Ni2In-type CaF2 in P6_3/mmc was studied in r2SCAN+rVV10, where its lowest optical vibration at Γ equals -115 cm⁻¹ and its highest vibration at Γ, with the longitudinal shift equals 548 cm⁻¹.
Within r2SCAN with independent particles and HSE06's gap, at long wavelengths, Cu2BeGeSe4 in I-4 is found to have a long-wave birefringence by independent particles of 0.002 and a long-wave refractive index by independent particles of 2.91.
The (0001) surface of TmMn6Ga2Sn4 in P6/mmm was studied in r²SCAN, where its surface energy equals 0.83 J/m².
Within r2SCAN with independent particles and HSE06's gap, CaBe2N2 in I4/mcm (gap: HSE06, wavelength: 589, thickness: 500) is found to have a spread of the onset of absorption between polarisations of 0.20 eV, an absorption coefficient at 589 nm of 0.00 per μm, a limiting solar efficiency of a film 500 nm thick of 0.0 %, an electronic permittivity by independent particles of 4.46 and a Abbe number of 23.6.
Within r²SCAN, Pu2Ga in P6_3/mmc is found to have a volume of 24.4 Å³ per atom.
Within r²SCAN, the Dy2Co5B4 (010) surface in Fmmm is found to have a work function of 3.12 eV.
Within PBEsol, PrPd2O4 in I4_1/a is found to have a shear modulus of 46 GPa and a Young's modulus of 127 GPa.
Mn3TeO6 in R-3 was studied in HSE06, where its calculated least direct gap equals 2.69 eV, its density equals 5.33 g/cm³ and its energy above competing phases equals 17 meV/atom. As measured, it has a density of 5.31 g/cm³ (Mg3TeO6 type, X-ray density).
SrAl3Si in I4mm was studied in r²SCAN, where its density equals 3.08 g/cm³, its energy above competing phases equals 51 meV/atom, its cohesive energy equals 3.71 eV/atom and its states at Fermi level equals 0.33 per eV per atom.
Within r2SCAN+rVV10, Mo9NiSi6 in I-42m is found to have a net moment of 0.00 μB per atom.
Within r2SCAN with the coupling to phonons, NdRu2B2 in Fddd is found to have a Sommerfeld coefficient γ in r2SCAN, with any correction for spin-orbit coupling of 6.70 mJ/(mol K²).
Within r²SCAN, the CaMgF4 (22-1) surface in C2/c is found to have a surface energy of 0.66 J/m².
Within r2SCAN+rVV10, Hg3SeS2 in Imm2 is found to have a volume of 26.7 Å³ per atom.
BaMg2O3 in C2/m was studied in HISS, where its calculated band gap by HISS equals 5.07 eV and its calculated excess of the least direct gap over the band gap by HISS equals 0.12 eV.
Within r²SCAN, La5As4S in Immm is found to have a phonon-limited resistivity at 300 K along the best direction in r2SCAN, with any correction for spin-orbit coupling of 27.95 μΩ cm.
Within r²SCAN, the La4CoNi (011) surface in P2_1/m (no spin) is found to have a surface energy of 0.65 J/m².
Within r²SCAN, Sb4PTe7 in P-3m1 is found to have a width of the hyperbolic range of photon energy of 0.00 eV, a chroma C* of 2, a lightness L* of 92, a redness a* of -1, a yellowness b* of -1 and a least plasma energy over polarisations of 1.69 eV.
Al2CS in I-42d was studied in strained cells' levels (r2SCAN, without spin-orbit coupling), where its electrons' deformation potential equals 3.3 eV.
Within r²SCAN, wurtzite AlN in P63mc is found to have a density of 3.28 g/cm³, an energy above competing phases of -1634 meV/atom and a cohesive energy of 5.83 eV/atom. When it is measured, the density is 3.257 g/cm³ and the cohesive energy is 267 kcal/mol (four-coordinate structure).
YMoO3 in Pnma (temperature: 300, mass of: Y, mass: 138.9) was studied in Boltzmann equation in r2SCAN+U, with Y's mass set to 138.9 (remark: without scattering by spins), where its mean lattice thermal conductivity at 300 K by the Boltzmann equation in r2SCAN+U, with one element's mass changed equals 1.80 W/(m K), its lattice thermal conductivity in its best direction at 300 K by the Boltzmann equation in r2SCAN+U, with one element's mass changed equals 1.97 W/(m K), its lattice thermal conductivity in its worst direction at 300 K by the Boltzmann equation in r2SCAN+U, with one element's mass changed equals 1.46 W/(m K), its ratio of the best direction's lattice thermal conductivity to the worst's at 300 K by the Boltzmann equation in r2SCAN+U, with one element's mass changed equals 1.34, its mean lattice thermal conductivity with one isotope of each element at 300 K by the Boltzmann equation in r2SCAN+U, with one element's mass changed equals 1.82 W/(m K) and its lattice thermal conductivity along a at 300 K by the Boltzmann equation in r2SCAN+U, with one element's mass changed equals 1.97 W/(m K).
Within r2SCAN+rVV10, Al2BiAs in P-4m2 is found to have a lattice thermal conductivity along a at 300 K by the Boltzmann equation in r2SCAN of 29.90 W/(m K), a lattice thermal conductivity along b at 300 K by the Boltzmann equation in r2SCAN of 29.90 W/(m K), a lattice thermal conductivity along c at 300 K by the Boltzmann equation in r2SCAN of 20.91 W/(m K), a free path beyond which half of the heat is carried at 300 K by the Boltzmann equation in r2SCAN of 172.0 nm, a mean lattice thermal conductivity with one isotope of each element at 300 K by the Boltzmann equation in r2SCAN of 26.90 W/(m K) and a share of the heat-carrying phonons' scattering that is by four-phonon collisions at 300 K by the Boltzmann equation in r2SCAN of 16.0 %.
Within r²SCAN, the NbNiGe2 (102) surface in P4/nmm is found to have a surface energy of 1.72 J/m².
1T-PtSe2 in P-3m1 was studied in optB86b-vdW, where its density equals 9.49 g/cm³, its energy above competing phases equals -91 meV/atom and its states at Fermi level equals 0.26 per eV per atom. In the lab, it shows a density of 9.53 g/cm³.
the AgCoF6 (010) surface in P-1 was studied in r²SCAN, where its ionization potential equals 8.62 eV.
NaSnP in P63mc was studied in HSE06+D3, where its calculated least direct gap equals 2.08 eV, its calculated band gap with spin-orbit coupling equals 1.03 eV, its density equals 4.02 g/cm³ and its energy above competing phases equals -25 meV/atom. In experiments on it, the band gap is 0.95 eV (powder, diffuse reflectance).
Within Boltzmann equation in PET-MAD, on a structure that the potential relaxed and DFT didn't, Sn5Te6 in C2/m (temperature: 300) is found to have a mean width of the phonons, as a share of their frequency, at 300 K by the Boltzmann equation in a learned potential of 3.22 %, a share of the heat-carrying phonons' scattering that is by four-phonon collisions at 300 K by the Boltzmann equation in a learned potential of 12.0 % and a free path beyond which half of the heat is carried at 300 K by the Boltzmann equation in a learned potential of 12.8 nm.
CaZn4O5 in P3m1 was studied in r²SCAN, where its energy of formation equals -1.85 eV per atom.
Within HSE06, Tl2HfTe3 in P21/m is found to have a calculated least direct gap of 0.45 eV.
Within r2SCAN, for one domain at 0 K, chalcopyrite ZnSiAs2 in I-42d is found to have a size of the longitudinal piezoelectric coefficient d along c of 0.0 pC/N.
Within r²SCAN, NiPtSi2 in Pmc2_1 is found to have a shear modulus of 93 GPa and a Young's modulus of 239 GPa.
Pt4V2O9 in C2/c was studied in r2SCAN+U, where its free path beyond which half of the heat is carried at 300 K by the Boltzmann equation in r2SCAN+U equals 41.9 nm and its share of the heat-carrying phonons' scattering that is by four-phonon collisions at 300 K by the Boltzmann equation in r2SCAN+U equals 6.9 %.
chalcopyrite CuGaS2 (temperature: 300, mass of: Cu, mass: 107.9) was studied in Boltzmann equation in r2SCAN, with Cu's mass set to 107.9, where its share of the lattice thermal conductivity that is tunnelling between modes at 300 K by the Boltzmann equation in r2SCAN, with one element's mass changed equals 1.50 %, its share of the heat-carrying phonons' scattering that is by four-phonon collisions at 300 K by the Boltzmann equation in r2SCAN, with one element's mass changed equals 15.6 %, its free path beyond which half of the heat is carried at 300 K by the Boltzmann equation in r2SCAN, with one element's mass changed equals 177.6 nm, its lattice thermal conductivity along a at 300 K by the Boltzmann equation in r2SCAN, with one element's mass changed equals 6.60 W/(m K), its lattice thermal conductivity along b at 300 K by the Boltzmann equation in r2SCAN, with one element's mass changed equals 6.60 W/(m K) and its lattice thermal conductivity along c at 300 K by the Boltzmann equation in r2SCAN, with one element's mass changed equals 7.31 W/(m K).